Simulation summary

Compound  Symmetry  Case  Method  Remark  Result  measured
B3 aluminum arsenide  -  neutral arsenic interstitial, periodic cell with 54 atoms  PBE+D3  -  theoretical largest E<sub>g</sub> near the Fermi energy 0.610 eV; theoretical HOMO-LUMO gap 0.000 eV  undoped AlAs (zinc blende, F-43m): band gap 2.15 eV (300 K, indirect)
(311) cubic strontium hexaboride surface  Pm-3m  5.0-Å-thick slab  hybrid DFT (HSE06)  -  ionization potential 3.64 eV  -
CdSnP2  P3m1  (11-20) surface, 4.1 Å film  DFT (PBEsol)  -  avg. NN distance r<sub>NN</sub> 2.439 Å; height difference between the highest and lowest nuclei in the film 2.905 Å; minimum interatomic distance 2.416 Å  -
rhombohedral TaTiB<sub>2</sub>  R-3m  -  AM05  doubtful: it includes the strain energy of another functional's geometry  E<sub>form</sub> -0.59 eV per atom  -
M'-YTaO4  P2/c  -  DFT (PBE)  -  mean atomic volume 12.6 Å³ per atom  volume 12.25 Å³/atom (diffraction)
tetragonal ZnCdIn<sub>4</sub>O<sub>8</sub>  I-4m2  gallium at the indium position, 1/8 substitution  DFT (PBEsol)  doubtful  ΔE<sub>sub</sub> -0.64 eV  -
monoclinic Sn<sub>2</sub>SSe<sub>3</sub>  Cm  2D sheet, 1 layer thick  PBE+D3(BJ)  doubtful  ionization potential 5.97 eV  -
(100) orthorhombic TaWSi<sub>4</sub> surface  Cmmm  4.6-Å-thick slab  DFT (PBEsol)  -  surface energy 2.36 J m-2  -
rhombohedral LiNbWO<sub>6</sub>  R3  zinc at the lithium position, 1/4 substitution  DFT (PBE)  -  a-axis lattice constant 5.248 Å; lattice parameter c 13.66 Å; ⟨d⟩ from the doped site to its 6 NNs 2.250 Å; relative variation of the volume per atom -0.667 %  -
(111) antifluorite dirhodium phosphide surface  -  19.0-Å-thick slab  DFT (r2SCAN)  -  density of states within about 0.2 eV of the Fermi energy 0.320 states/eV per atom  -
monoclinic Y<sub>2</sub>Sc<sub>3</sub>N<sub>5</sub>  C2/m  -  DFT-LDA  doubtful: it includes the strain energy of another functional's geometry  E<sub>form</sub> -2.40 eV per atom  -
rhombohedral Sc<sub>3</sub>InAlN<sub>5</sub>  R3m  neutral aluminum-on-scandium antisite (site 3 of 3), relative to the pure elements, supercell of 30 atoms  PET-OMat-S (machine-learned potential)  -  defect formation energy 2.06 eV  -